Simulation summary

LiHf2AsS3 in #11 / r²SCAN / net spin moment 0.00 μ_B/atom
ordered W$_{0.5}$Mo$_{0.5}$Cl$_{3}$ in C2 / r2SCAN+U / net spin moment 0.00 μ_B/atom
Ba3FeTe5 in P-62m / r2SCAN+rVV10 / density 6.17 g/cc / decomposition energy ΔE$_{d}$ (compound minus competing phases) 57 meV atom⁻¹ / cohesive energy 4.07 eV atom⁻¹ / electronic DOS g(E$_{F}$) 0.07 per eV per atom
TaCoB$_{2}$ (tantalum cobalt boride) in Pnma, NSP calculation / r²SCAN / mean atomic volume 9.4 Å^3/atom
Co2P-type FeMnP / r²SCAN / maximum on-site magnetic moment 3.33 μB / saturation magnetization 1.34 T / absolute value of the spin polarization at E$_{F}$ 15 % / energy change from FM to the most stable non-FM ordering 15 meV per magnetic atom [expt.: ordered moment 2.6 μB (for Mn)]
Zn$_{2}$GeSe$_{4}$ in Fd-3m / r²SCAN / ΔH$_{f}$ -0.39 eV atom⁻¹
AgF$_{3}$ (silver fluoride) in C2/c / r²SCAN / density 4.73 g/cc / cohesive energy 2.52 eV atom⁻¹
KSbAsCl7 in Ima2 / r2SCAN+rVV10 / density 2.67 g/cc / cohesive energy 2.84 eV atom⁻¹
EuTiN$_{2}$ (europium titanium nitride) in Fd-3m / r²SCAN / ΔH$_{f}$ -1.51 eV atom⁻¹
SrMnCl$_{4}$ (strontium manganese chloride) in I4$_{1}$/a / r2SCAN+U+rVV10 fit to orders, mean field / mean-field Néel temperature T_N from energy mapping 9 K
Ba$_{2}$LaN$_{2}$ (barium lanthanum nitride) in P6$_{3}$/mmc / r2SCAN+rVV10 / mean atomic volume 27.2 Å^3/atom
BaFeO$_{4}$ (barium iron oxide) in I4$_{1}$/amd / PBE / maximum on-site magnetic moment 1.14 μB / saturation magnetization 0.00 T / energy change from FM to the most stable non-FM ordering -17 meV per magnetic atom
AlOF in Pnma / r²SCAN / ΔH$_{f}$ -3.48 eV atom⁻¹
BaAg$_{2}$SnS$_{4}$ (barium silver tin sulfide) in I222 / HSE06 / calculated smallest valence-to-conduction band separation at the same k-point 2.08 eV / density 4.85 g/cc / decomposition energy ΔE$_{d}$ (compound minus competing phases) -48 meV atom⁻¹ [expt.: density 5.003 g/cm³ (orthorhombic, single crystal, X-ray density)]
Rb$_{2}$MgNiBr$_{6}$ (rubidium magnesium nickel bromide) in P4/mmm / r2SCAN+rVV10 / maximum on-site magnetic moment 1.47 μB / saturation magnetization 0.00 T / energy change from FM to the most stable non-FM ordering -199 meV per magnetic atom
Li$_{3}$MoO$_{5}$H in R3m / r2SCAN+rVV10 / mean atomic volume 12.3 Å^3/atom